fluorite-type ScH2 (space group Fm-3m) / r²SCAN / average volume per atom: 9.0 Å³ per atom; vs lab value: volume 9.12 Å³/atom (diffraction)
AsNdSe (space group Amm2) / r2SCAN+rVV10 / shear modulus μ: 45 GPa / tensile modulus: 112 GPa